{"formula": "NaYAgIn", "sg": "P4mm", "xc": "PET-OMat-S (machine-learned potential)", "lowest optical phonon frequency at Γ (imaginary shown as negative) [cm-1]": 72.39}
{"formula": "Ti3VCN (100)", "sg": "Imm2", "case": "6.1 Å thick film", "xc": "DFT-PBE", "DOS within ~0.2 eV of E_F [states/eV per atom]": 0.823}
{"formula": "TiTaCN", "sg": "R3m", "xc": "DFT-PBEsol", "unit-cell parameter a [angstrom]": 3.065, "lattice parameter c [angstrom]": 15.09}
{"formula": "LuThAl6", "sg": "P-6m2", "xc": "DFT (r2SCAN)", "DOS within ~0.4 eV of E_F [states/eV per atom]": 0.286, "polycrystalline shear modulus in the Voigt-Reuss-Hill approximation [GPa]": 49.73, "Hill-averaged Young's modulus [GPa]": 124.6, "Poisson's ratio ν_H in the Hill approximation": 0.253, "speed of sound (longitudinal, polycrystalline) [km/s]": 5.050, "transverse acoustic velocity v_T in polycrystalline form [km/s]": 2.903}
{"formula": "rock-salt sodium fluoride (001)", "case": "7.0 Å thick film", "xc": "PW91", "electron affinity χ [eV]": 1.26}
{"formula": "Cu2Mn2AsSb", "sg": "P4mm", "case": "neutral Cu vacancy, 24-atom cell, from the pure elements", "xc": "MACE-MPA-0 (machine-learned potential)", "remark": "not the ground state", "E_f [eV]": -0.26}
{"formula": "ordered Mg0.5Zn0.5O", "sg": "P3m1", "xc": "HSE06@PBE", "theoretical E_g [eV]": 3.58, "measured": "Mg0.5Zn0.5O (alloy, P63mc): band gap = 4.5 eV (film)"}
{"formula": "CoNiB2 (110)", "sg": "Amm2", "case": "4.1 Å thick film", "xc": "DFT-PBE", "remark": "doubtful: it includes the strain energy of another functional's geometry", "surface energy [J/m^2]": 1.74}
{"formula": "α-GeTe", "sg": "R3m", "xc": "DFT (LDA)", "c44 [GPa]": 43.14, "Poisson's ratio ν_H in the Hill approximation": 0.189, "speed of sound (longitudinal, polycrystalline) [km/s]": 3.760, "transverse acoustic velocity v_T in polycrystalline form [km/s]": 2.329, "Θ_D (elastic) [K]": 257.9, "measured": "Poisson's ratio = 0.25 (rhombohedral, ceramic, 300 K, derived from ultrasonic sound velocities), longitudinal speed of sound = 3.3 km/s (polycrystal, resonant ultrasound spectroscopy), transverse speed of sound = 1.8 km/s (polycrystal, resonant ultrasound spectroscopy), Debye temperature = 166 K (calorimetric, low-temperature limit)"}
{"formula": "FeSe", "sg": "P63/mmc", "xc": "DFT-PBEsol", "magnetic moment per atom [μB/atom]": 0.89}
{"formula": "Ga3P2As (11-20)", "sg": "P3m1", "case": "5.8 Å thick film", "xc": "DFT-PBEsol", "surface energy [J/m^2]": 0.84}
{"formula": "MgCdSTe", "sg": "R3m", "case": "(11-20) surface, 4.3 Å film", "xc": "hybrid DFT (HSE06)", "IP [eV]": 6.59}